formula & symmetry & case & method & remark & result & experimental value \\
\hline
Ni$_{2}$TeSe$_{3}$ & No. 166 & - & LDA & - & DOS near E$_{F}$ (about ±0.4 eV) 0.573 states/eV per atom & - \\
Mo3Al2C & P4132 & +3% biaxial strain in the (110) plane, other dimensions held & r²SCAN & - & mean nearest-neighbor separation 2.315 angstrom; d$_{min}$(Mo–first shell) 2.172 angstrom; longest Mo–X distance (X = first-shell neighbor) 2.225 angstrom & - \\
monoclinic benzene (C6H6) & P21/c & - & rVV10 & - & calculated band gap E$_{g}$ 4.08 eV & - \\
CoCa$_{2}$PO$_{6}$ & No. 225 & - & r²SCAN & doubtful: the run may have ended in a false, metastable or unconverged electronic or spin state & DOS near E$_{F}$ (about ±0.2 eV) 0.365 states/eV per atom & - \\
ScSCl & No. 59 & - & B1WC & - & calculated band gap E$_{g}$ 3.14 eV & - \\
CdAg$_{2}$SiSeTe$_{3}$ & No. 8 & P1-ordered, unlike-pair fraction 50% & HSE & doubtful: the differences between the cells may be largely numerical noise or rounding & total energy with respect to the Cm configuration with 50% unlike-atom pairs -0.057 meV/atom & - \\
BiSc$_{2}$SbO$_{8}$ & No. 65 & - & GGA-PBEsol & - & lowest zone-center optical phonon frequency (negative if imaginary) 103.4 cm^-1 & - \\
WY$_{2}$O$_{6}$ & No. 12 & - & GGA-PBEsol & - & formation energy from the elements -3.08 eV atom⁻¹ & WY2O6 (P2/c): formation enthalpy = -2929 kJ/mol \\
chalcopyrite AgAlS2 & I-42d & +1% biaxial strain in the (100) plane & HSE & - & calculated minimum direct band gap 3.157 eV; E(ε) − E(0) 0.932 meV/atom; average in-plane stress (tensile positive) 0.715 GPa & unstrained AgAlS2 (chalcopyrite, I-42d): band gap = 3.13 eV \\
Ni$_{3}$Co$_{2}$Ru$_{2}$ & No. 65 & lattice fixed to that of Fe$_{2}$Co$_{2}$Ni$_{3}$ & BEEF-vdW & - & DOS near E$_{F}$ (about ±0.2 eV) 1.360 states/eV per atom; spin polarization ratio near the Fermi energy -35.11 %; largest atomic spin magnetic moment 1.674 Bohr magnetons & - \\
Ir$_{6}$CrTi & No. 187 & - & GGA-PBEsol & - & formation energy from the elements -0.47 eV atom⁻¹ & - \\
wurtz-stannite GaCd$_{2}$AgS$_{4}$ & - & - & GGA-PBEsol & - & conduction-band effective mass 0.13 m_0 & - \\
PtSnS$_{3}$Te & No. 156 & +1.6% uniaxial deformation along [11$\bar{2}$0], cell otherwise fixed & LDA & - & calculated band gap E$_{g}$ 0.00 eV & - \\
Au$_{2}$Ta & No. 71 & - & rSCAN & doubtful: it includes the strain energy of another functional's geometry & formation energy from the elements -0.05 eV atom⁻¹ & - \\
P2O2Se & I4/mmm & - & MS0 & - & DOS near E$_{F}$ (about ±0.2 eV) 0.123 states/eV per atom & - \\
Sn$_{2}$Pd$_{2}$Nd & No. 139 & -3% uniaxial deformation along [100] & MACE-MPA-0 (machine-learned potential) & - & average volume per atom 23.0 Å³ per atom & - \\
CsCuBr3 & I4/mmm & +2.4% uniaxial strain along [001] & r²SCAN & - & average volume per atom 31.4 Å³ per atom & unstrained CsCuBr3 (C2221): volume = 30.98 Å³/atom (diffraction) \\
K2Ag2TiS4 & P2 & C222 order with 50% unlike pairs & HSE & - & calculated band gap E$_{g}$ 2.41 eV & - \\
GeSnO$_{3}$ & No. 160 & - & r²SCAN & - & incompressibility 123 GPa & - \\
Cr$_{2}$La$_{3}$N$_{6}$ & No. 139 & AFM stacking of FM (100) layers & AM05 & - & DOS near E$_{F}$ (about ±0.4 eV) 0.530 states/eV per atom & - \\
Bi$_{2}$GeO$_{5}$ & No. 36 & (001) in-plane biaxial strain of -1.5% & HSE & - & calculated minimum direct band gap 3.810 eV & Bi2GeO5 (orthorhombic, Cmc21): optical gap = 3.35 eV (powder, nanostructure, from absorption edge near 370 nm, nanosheet microflowers, UV-vis diffuse reflectance) \\
CH$_{4}$As$_{2}$O & No. 113 & under an applied pressure of 3 GPa & r2SCAN+D3(BJ) & - & average volume per atom 12.8 Å³ per atom & - \\
NbZnF$_{6}$ & No. 225 & - & vdW-DF-C09 & - & average volume per atom 15.7 Å³ per atom & - \\
Nb3Ti4Ge4 & Immm & - & r²SCAN & - & density ρ 6.821 g cm⁻³; mean nearest-neighbor separation 2.584 angstrom; unit cell dimension a 3.413 angstrom; b-axis length 7.569 angstrom; lattice constant c 14.34 angstrom; ⟨d⟩ from the Ti site to its 10 NNs 2.846 angstrom & - \\
C$_{6}$H$_{4}$BClF$_{3}$NO$_{2}$ & No. 15 & - & r2SCAN+D3(BJ)-ATM & - & average volume per atom 11.8 Å³ per atom & volume = 12.17 Å³/atom (120 K, diffraction) \\
PbFeBa$_{2}$O$_{6}$ & No. 225 & under an applied pressure of 9 GPa & r²SCAN & not the ground state & total magnetic moment per atom 0.40 μB/atom & - \\
Mo$_{13}$Nb$_{2}$Ta & No. 123 & - & HSE & - & formation energy from the elements -0.09 eV atom⁻¹ & - \\
Zn2Hg2S3Te & R3m & - & r²SCAN & - & average volume per atom 25.0 Å³ per atom & - \\
Cd$_{3}$In$_{4}$ & No. 166 & under an applied pressure of 1.5 GPa & mTASK & - & DOS near E$_{F}$ (about ±0.2 eV) 0.359 states/eV per atom & - \\
In$_{3}$PdIrHf$_{3}$ & No. 174 & (11$\bar{2}$0) in-plane biaxial strain of +2% & PET-OMat-S (machine-learned potential) & - & E(ε) − E(0) 8.045 meV/atom; average in-plane stress (tensile positive) 3.044 GPa & - \\
WTa$_{7}$ & No. 65 & +2% uniaxial deformation along [100], cell otherwise fixed & r²SCAN & - & DOS near E$_{F}$ (about ±0.2 eV) 1.191 states/eV per atom; E(ε) − E(0) 6.149 meV/atom; stress along the uniaxial loading direction (positive for tension) 5.280 GPa & - \\
InGa2NAsP & Pm & Pm order with 67% unlike pairs & MACE-MPA-0 (machine-learned potential) & - & average volume per atom 20.0 Å³ per atom & - \\